Calculated properties

| Compound | Symmetry | Case | Method | Result | observed |
|---|---|---|---|---|---|
| rocksalt PbTe | - | - | PBEsol | cell parameter a 6.444 angstrom | a = 6.46 Å (single crystal, 300 K) |
| SiGe | Cm, #8 | As on the Ge site (As_Ge) (site 3 of 6), 1-in-18 replacement | PBEsol | cell parameter a 9.551 angstrom; unit-cell parameter b 3.930 angstrom; length of lattice vector c 15.20 angstrom; average of the 4 shortest interatomic distances from the doping site 2.468 angstrom; volumetric strain based on volume per atom 0.241 % | - |
| Sc₆CdIn | P-6m2, #187 | - | PBEsol | cell parameter a 6.328 angstrom; length of lattice vector c 5.123 angstrom | - |
| HfNbC₂ | - | thin film exposing the (11-20) face, ~8 Å slab cut parallel to the {110} planes of the cubic parent structure | PBE | cell parameter a 5.579 angstrom; unit-cell parameter b 5.597 angstrom; average distance from each atom to its closest neighbor 2.174 angstrom; thickness d from the bottommost to the topmost atom 6.371 angstrom | - |
| Pb₃SiC₂ | - | ultrathin sheet | PBEsol | cell parameter a 3.354 angstrom; thickness d from the bottommost to the topmost atom 8.905 angstrom | - |
| LaYAuCuO₄ | P-6m2, #187 | Ag on the Cu site (Ag_Cu), 1-in-6 replacement | PBEsol | cell parameter a 3.686 angstrom; length of lattice vector c 23.25 angstrom; average of the 2 shortest interatomic distances from the doping site 1.988 angstrom; volumetric strain based on volume per atom 0.593 % | - |
| InGaP₂ | P3m1, #156 | Cd on the Ga site (Cd_Ga) (site 3 of 3), 11.1% Cd substitution | PBE | cell parameter a 4.068 angstrom; length of lattice vector c 19.95 angstrom; average of the 4 shortest interatomic distances from the doping site 2.581 angstrom; volumetric strain based on volume per atom 0.890 % | - |
| GePbCSn | P3m1 | - | PBEsol | cell parameter a 3.991 angstrom; length of lattice vector c 6.741 angstrom; theoretical density 7.332 g/cm^3; average distance from each atom to its closest neighbor 2.339 angstrom; minimum distance between any two atoms 2.193 angstrom | - |
| TaNbTiSi₆ | P2, #3 | - | PBE | cell parameter a 4.775 angstrom; unit-cell parameter b 6.597 angstrom; length of lattice vector c 4.789 angstrom | - |
| C40 WSi₂ | - | - | PBE | cell parameter a 4.618 angstrom; length of lattice vector c 6.651 angstrom; theoretical density 9.732 g/cm^3; average distance from each atom to its closest neighbor 2.581 angstrom; minimum distance between any two atoms 2.575 angstrom | a = 4.614, c = 6.414 Å (CrSi2 type, hexagonal, 300 K), density 10.12 g/cm³ (CrSi2 type (C40), X-ray density) |
| inverse perovskite Ti₃InC | - | - | PBEsol | cell parameter a 4.200 angstrom | a = 4.207 Å (perovskite, carbon content approximate) |
| In2GaAs2Sb | P3m1 | - | PBEsol | cell parameter a 4.306 angstrom; length of lattice vector c 10.62 angstrom; theoretical density 5.557 g/cm^3; average distance from each atom to its closest neighbor 2.613 angstrom; minimum distance between any two atoms 2.581 angstrom | - |
| TaV2N3 | P-6m2 | - | LDA | cell parameter a 2.785 angstrom; length of lattice vector c 8.070 angstrom | - |
| InBSb₂ | P-4m2, #115 | Sn on the In site (Sn_In), 1-in-8 replacement | r²SCAN | cell parameter a 4.108 angstrom; length of lattice vector c 6.187 angstrom; average of the 4 shortest interatomic distances from the doping site 2.803 angstrom; volumetric strain based on volume per atom 0.582 % | - |
| SnSi₃O₈ | Cmmm, #65 | - | PBEsol | cell parameter a 6.039 angstrom; unit-cell parameter b 6.221 angstrom; length of lattice vector c 5.673 angstrom | - |
| wolframite NiWO₄ | - | - | PBE | cell parameter a 4.610 angstrom; unit-cell parameter b 5.708 angstrom; length of lattice vector c 4.951 angstrom; theoretical density 7.812 g/cm^3; average distance from each atom to its closest neighbor 1.891 angstrom; β (conventional cell) 90.08 deg | a = 4.599, b = 5.661, c = 4.907 Å (powder, on the paper's own axes) |